DFT results

| formula | space group | method | result | measured |
|---|---|---|---|---|
| palladium(IV) fluoride | Fdd2, no. 43 | r2SCAN | volume 13 Å³/atom | volume 12.57 Å³/atom (diffraction) |
| MgFeVP4O14 | P1, no. 1 | HSE06 | sizes of the largest moments within atomic spheres (Fe) 4.05 μB; sizes of the largest moments within atomic spheres (V) 1.51 μB | - |
| V4(P4O13)(PO4)(P2O7) | P-1 | r²SCAN+U | nearest neighbours (P–O) 1.47 Å; nearest neighbours (V–O) 1.85 Å | - |
| VBiO3F | P21/c, no. 14 | r²SCAN+U | quadrupole coupling size (V) 9.50 MHz; highest NQR line (V) 2.01 MHz; field gradient Vzz (F) 4.68 ×10²¹ V/m²; field gradient's asymmetry (F) 0.93 | - |
| BaIr2F12 | P-1 | r²SCAN+rVV10 | elastic constant (C24) 3.8 GPa; elastic constant (C25) -2.0 GPa; elastic constant (C26) -3.9 GPa; elastic constant (C34) -5.9 GPa; elastic constant (C35) 2.0 GPa; elastic constant (C36) 4.2 GPa | - |
| potassium lead chromium fluoride KPbCrF6 | P-31c, no. 163 | r²SCAN+U | energy above hull 57 meV/atom; density 4.76 g/cm³; formation energy with spin-orbit coupling -2.845 eV/atom | - |
| copper gold germanide Cu2Au8Ge | Immm, no. 71 | r2SCAN | interband ε2 (3 eV) 9.8; interband ε2 (5 eV) 5.6 | - |
| MgRh4Zn2In intermetallic | P4/mmm, no. 123 | r2SCAN | bulk modulus 170 GPa | - |
| Li2Mn5O10 | P-1 | r²SCAN+U | electrons per atom (filled shells, Mn 3d) 4.9; band centre from the valence band top (filled shells, Mn 3d) -4.43 eV; electrons per atom (filled shells, O 2p) 5.0; band centre from the valence band top (filled shells, O 2p) -3.89 eV | - |
| barium calcium bismuth oxide Ba2Ca2Bi2O | I4/mmm, no. 139 | r²SCAN+rVV10 | shear modulus 27.7 GPa; Young's modulus 68.1 GPa; Poisson ratio 0.23; density 6.04 g/cm³; hydrostatic bulk modulus 42.0 GPa; universal anisotropy index 0.77 | - |
| barium calcium niobium oxide Ba4CaNb3O12 | Im-3m, no. 229 | r2SCAN | field gradient's asymmetry (Nb) 0.00; quadrupole coupling size (Nb) 164 MHz; highest NQR line (Nb) 27.4 MHz | - |
| Ag4Ga2Al intermetallic | P-1, no. 2 | r2SCAN | absorption of a small sphere in water (400 to 700 nm) 11 μm²/μm³; absorption of a small sphere in water (700 to 1350 nm) 2.5 μm²/μm³ | - |
| Ba4AuZn3 | Pmm2 | r2SCAN | states at the Fermi level 0.90 per eV per atom | - |
| Y3AuZn2 intermetallic | P4/mmm, no. 123 | r2SCAN | shear modulus 37.7 GPa; Young's modulus 96.4 GPa; Poisson ratio 0.28; density 7.23 g/cm³; hydrostatic bulk modulus 72.8 GPa; universal anisotropy index 0.29 | - |
| RbAcH2F6 | C2/c, no. 15 | r²SCAN shifted to the HSE06 gap | refractive index at long wavelengths 1.48; electronic permittivity 2.19; refractive index at 589 nm 1.49; birefringence at long wavelengths 0.041; birefringence at 589 nm 0.041; Abbe number 110 | - |
| La2Pd6Zn intermetallic | P-3m1, no. 164 | r2SCAN | volume 19 Å³/atom | - |
| ZrTi4Cu intermetallic | P4/mmm, no. 123 | r2SCAN | mean Bader basin volume (Zr) 22.7 Å³; mean Bader basin volume (Ti) 15.1 Å³; mean Bader basin volume (Cu) 18.3 Å³ | - |
| C22H30N4O12Zn3 | P-1 | r²SCAN+rVV10 | distance to the next valence band 0.54 eV | - |
| CsEr2Cu3Se5 | Cmcm | r2SCAN | volume 23 Å³/atom | volume 23.57 Å³/atom (diffraction) |
| TiV2Fe3 intermetallic | P4/mmm, no. 123 | r2SCAN | reflectance (450 nm) 50 %; reflectance (550 nm) 48 %; reflectance (633 nm) 50 %; reflectance (650 nm) 51 % | - |
| europium nickel arsenide EuNi2As2 | I4/mmm, no. 139 | r2SCAN | unscreened plasma energy of free electrons 3.77 eV; lowest plasmon 16.65 eV; plasmonic quality −ε1/ε2 at 633 nm 0.26; sunlight absorbed by an opaque piece 45 %; daylight through a 10 nm film 40 %; width of hyperbolic range 0.00 eV | - |
| YSc3Mg4 intermetallic | P4/mmm, no. 123 | r2SCAN | interband ε2 (3 eV) 7.8; interband ε2 (5 eV) 7.0 | - |
| DyZn3 intermetallic | Pnma, no. 62 | r2SCAN | wavelength (dip in reflectance) 480 nm; reflectance (dip in reflectance) 53 % | - |
| lanthanum iridium gallium silicide La3IrGa3Si2 | P-62m, no. 189 | r2SCAN | mean Bader basin volume (La) 22.0 Å³; mean Bader basin volume (Ir) 25.0 Å³; mean Bader basin volume (Ga) 18.3 Å³; mean Bader basin volume (Si) 26.0 Å³ | - |